{"formula": "Ta₃AlC₂ MAX phase", "case": "+2% strain along [0001], no Poisson relaxation", "xc": "DFT-PBE", "density of electronic states g(E) within roughly 0.4 eV on either side of the Fermi level [states/eV per atom]": 0.190}
{"formula": "rhombohedral ordered AlSe₀.₅S₀.₅", "sg": "R3m", "xc": "PBE+D3(BJ)", "hole eff. mass (directional harmonic avg.) [m0]": 0.518, "Voigt–Reuss–Hill shear modulus [GPa]": 19.77, "E_VRH [GPa]": 49.25, "elastic constant C11 [GPa]": 103.1, "elastic constant C12 [GPa]": 26.90}
{"formula": "anatase TiO2", "sg": "I41/amd", "xc": "DFT-r2SCAN", "atomic volume [Å³/atom]": 11.5, "expt.": "volume 11.36 Å³/atom (diffraction)"}
{"formula": "Al4HfZrC5", "sg": "R3m", "xc": "SevenNet-0 (machine-learned potential)", "formation enthalpy [eV/atom]": -0.44}